{"compound": "Sn3Ge2SiN8", "space_group": "Pm", "system": "+1.5% uniaxial strain along [100], other dimensions held", "method": "PBE", "electron effective mass m* [m_e]": 0.19}
{"compound": "gallium antimonide", "space_group": "R-3m, rhombohedral", "method": "PBEsol", "electronic DOS in a window of about ±0.2 eV centered on the Fermi energy [states/eV per atom]": 0.510, "mean Fermi speed [10⁵ m/s]": 12.87}
{"compound": "TiSSe", "space_group": "P2/m, monoclinic", "method": "PBE+D3(BJ)", "ΔEf [eV/atom]": -1.27}
{"compound": "ZrSeTe", "system": "ultrathin sheet", "method": "rVV10", "remark": "doubtful: it includes the strain energy of another functional's geometry", "ΔEf [eV/atom]": -0.95}
{"compound": "h-boron nitride", "method": "HSE06@PBE", "calculated electronic band gap [eV]": 4.84, "experiment": "band gap 5.9 eV (h-BN, approximate)"}
{"compound": "HfMoS4", "system": "sheet, on the lattice of TiMoS4", "method": "r2SCAN", "electronic DOS in a window of about ±0.2 eV centered on the Fermi energy [states/eV per atom]": 0.468}
{"compound": "Zn4S3Te", "space_group": "Cm", "system": "at 8 GPa", "method": "PBE", "remark": "doubtful", "directional harmonic mean hole mass ⟨1/mh*⟩⁻¹ [m_e]": 0.349}
{"compound": "Fe3RhN", "space_group": "Pm-3m, cubic", "system": "under biaxial strain of +1.6% in the (111) plane", "method": "LDA", "a [Å]": 3.736, "crystal density [g/cc]": 9.062, "average distance from each atom to its closest neighbor [Å]": 2.018, "shortest Rh–neighbor distance in the first coordination shell [Å]": 2.616, "distance from rhodium to the furthest atom in its first coordination sphere [Å]": 2.667, "out-of-plane strain ε⊥ for the (111) orientation [%]": -1.364}
{"compound": "A15 Nb3Ge", "space_group": "Pm-3n", "system": "+2% biaxial strain in the (110) plane", "method": "r2SCAN", "crystal density [g/cc]": 8.419, "average distance from each atom to its closest neighbor [Å]": 2.624, "shortest Nb–neighbor distance in the first coordination shell [Å]": 2.511, "distance from niobium to the furthest atom in its first coordination sphere [Å]": 3.226, "out-of-plane strain ε⊥ for the (110) orientation [%]": -2.112, "experiment": "unstrained Nb3Ge (β-W type, Pm-3n): density 8.47 g/cm³ (X-ray density)"}
{"compound": "FeCo2Te4", "space_group": "C2/m, monoclinic", "system": "at 10 gigapascals", "method": "PBEsol", "magnetization M [μB per atom]": 0.11}
{"compound": "Li2TaSbO6", "space_group": "R3, rhombohedral", "system": "shear strain of +4.5% between the [0001] and [11-20] directions", "method": "PBEsol", "remark": "without LO-TO splitting", "highest-frequency Γ mode without LO–TO splitting [cm^-1]": 850}
{"compound": "SnTe2", "space_group": "P63mc", "method": "SevenNet-l3i5 (machine-learned potential)", "remark": "doubtful: it includes the strain energy of another functional's geometry", "ΔEf [eV/atom]": -0.07}
{"compound": "Li2TaNbO6", "space_group": "R3, rhombohedral", "system": "under biaxial strain of -2% in the (0001) plane", "method": "PBE", "out-of-plane strain ε⊥ for the (0001) orientation [%]": 1.212}
{"compound": "Nb4AsP3", "space_group": "C2", "system": "+1.5% biaxial strain in the (001) plane, other dimensions held", "method": "PBE", "remark": "doubtful", "electronic DOS in a window of about ±0.2 eV centered on the Fermi energy [states/eV per atom]": 0.137}
{"compound": "HfZrGe2O8", "space_group": "I-4, tetragonal", "method": "PBEsol", "ΔEf [eV/atom]": -2.72}
{"compound": "Fe3Co2Mn", "space_group": "P-3m1, trigonal", "system": "under biaxial strain of +2% in the (10-10) plane", "method": "r2SCAN", "magnetization M [μB per atom]": 2.45}
{"compound": "Tl5Te3", "space_group": "I4/mcm, tetragonal", "system": "under biaxial strain of -1% in the (100) plane", "method": "PET-OMat-S (machine-learned potential)", "atomic volume [Å³/atom]": 33.2, "experiment": "unstrained Tl5Te3 (I4/mcm): volume 31.37 Å³/atom (diffraction)"}
{"compound": "NiAs-type SnCu", "system": "-4.5% strain applied along the [0001] axis", "method": "PBEsol", "electronic DOS in a window of about ±0.2 eV centered on the Fermi energy [states/eV per atom]": 0.311, "mean Fermi speed [10⁵ m/s]": 11.86, "stress along the uniaxial loading direction (positive for tension) [GPa]": -8.279}
{"compound": "indium monosulfide", "space_group": "F-43m, cubic", "method": "r2SCAN+rVV10", "remark": "doubtful: it includes the strain energy of another functional's geometry", "ΔEf [eV/atom]": -0.34, "experiment": "InS (Pnnm): formation enthalpy -138.1 kJ/mol (298.15 K)"}
{"compound": "InCuO", "space_group": "Cmme", "method": "PBE", "remark": "doubtful: the average over energy may be far from the value at the Fermi level itself, and can even change the other way", "electronic DOS in a window of about ±0.4 eV centered on the Fermi energy [states/eV per atom]": 0.166}
{"compound": "Mo4GaSe4S4", "space_group": "Cm", "system": "-2.25% uniaxial strain along [001]", "method": "PBEsol", "atomic volume [Å³/atom]": 18.3}
{"compound": "In2Cr2O7", "space_group": "R-3m, rhombohedral", "method": "PBE+U", "magnetization M [μB per atom]": 0.09}
{"compound": "Li2Mn3BiO8", "space_group": "R-3m, rhombohedral", "method": "PBE+U", "a [Å]": 6.042, "unit-cell parameter c [Å]": 15.98}
{"compound": "HgMnAl4Se8", "space_group": "F-43m, cubic", "method": "PET-OMat-S (machine-learned potential)", "remark": "not the ground state", "longitudinal wave speed cL in a polycrystal [km s⁻¹]": 4.398, "S-wave velocity of the polycrystalline material [km s⁻¹]": 2.280, "Debye temperature from elastic constants [K]": 266.9}
{"compound": "D019 Mg3Al", "method": "PET-OMAD-S (machine-learned potential)", "ΔEf [eV/atom]": 0.01}
{"compound": "Mg2Cd2SSeTe2", "space_group": "Pmm2, orthorhombic", "system": "under biaxial strain of -1% in the (001) plane", "method": "PBE", "E(ε) − E(0) [meV atom⁻¹]": 0.893, "mean in-plane stress σ∥ (positive = tensile) [GPa]": -0.431}
{"compound": "CaPbSe2", "space_group": "R-3m, rhombohedral", "method": "LDA", "elastic stiffness c13 [GPa]": 44.62, "elastic stiffness c33 [GPa]": 90.96, "elastic stiffness c44 [GPa]": 49.20, "Poisson's ratio (Voigt–Reuss–Hill average)": 0.262, "longitudinal wave speed cL in a polycrystal [km s⁻¹]": 4.014, "S-wave velocity of the polycrystalline material [km s⁻¹]": 2.281}
{"compound": "V7Fe2Au2Ga", "space_group": "Pmmm, orthorhombic", "method": "PBE", "magnetization M [μB per atom]": 0.13}
{"compound": "NbRuN2", "space_group": "P-6", "method": "PBEsol", "atomic volume [Å³/atom]": 10.8}
{"compound": "CoAg2Al2", "space_group": "R-3m, rhombohedral", "system": "alternating spin-up and spin-down (0001) planes", "method": "WC", "electronic DOS in a window of about ±0.4 eV centered on the Fermi energy [states/eV per atom]": 0.537, "largest local magnetic moment (spin contribution) [Bohr magnetons]": 0.548}
{"compound": "B8N7P", "space_group": "Pm", "system": "+0.8% uniaxial strain along [010]", "method": "GFN1-xTB (tight binding)", "calculated minimum direct band gap [eV]": 4.351}
{"compound": "SnSeTe", "space_group": "P3m1", "method": "PBE+D3(BJ)", "atomic volume [Å³/atom]": 27.1}